Simulation summary

Ba2PdThO6 (#148) by r²SCAN -> net spin moment 0.00 μ_B/atom
β-W-type Nb3In(211) slab by r²SCAN -> WF 4.01 eV
V7CrGa4N4 (#6) by r²SCAN -> volumetric mass density 6.60 g/cm³, E_compound − E_competing phases 26 meV/atom, cohesive energy (E_coh) 4.98 eV/atom, total DOS at the Fermi energy 0.48 per eV per atom
MoSeF7 (#14) by r2SCAN+U+rVV10 -> volume 14.6 Å^3/atom
BeGeO3 (#167) by DD-r2SCANH with spin-orbit coupling -> calculated E_g 6.52 eV
BiHg3SeS3Br (#198) by r2SCAN+rVV10 -> enthalpy of formation -0.23 eV/atom
V2O3 (#61) by r2SCAN+U -> calculated E_g 0.87 eV [measured: V2O3 (monoclinic, C2/c): optical gap 0.66 eV (low-temperature insulating phase)]
Ti3NbFe6Sb4 (Cmm2), (001) surface by r²SCAN -> surface energy γ 1.56 J/m^2
Ag2Zn2SiO5 (P-1) by r²SCAN -> calculated lowest direct bandgap 0.47 eV
Hg2TeSe (#10) by r2SCAN+rVV10 -> enthalpy of formation -0.18 eV/atom
La4SbO4I(001) slab (#2) by r2SCAN+D4 (remark: may be polar) -> surface energy γ 1.25 J/m^2
tetragonal As2O5 by r²SCAN -> volume 12.3 Å^3/atom [measured: As2O5 (P212121): volume 12.07 Å³/atom (diffraction)]